Compound & Symmetry & System & Functional & Result & experiment \\
\hline
cubic PuSb & Fm-3m, no. 225 & under biaxial strain of +1.5% in the (001) plane & DFT (PBEsol) & density 10.22 g/cm³; mean nearest-neighbour (NN) spacing 3.065 Å; minimum first-shell distance around Sb 3.065 Å; longest Sb bond length in the first coordination shell 3.113 Å; (001) out-of-plane strain -0.076 % & unstrained PuSb (fcc, Fm-3m): density 9.86 g/cm³ \\
α-N4Si3 & P31c, no. 159 & - & DD-r2SCANH & theoretical energy band gap 7.19 eV & optical gap 5.6 eV (powder, diffuse reflectance edge) \\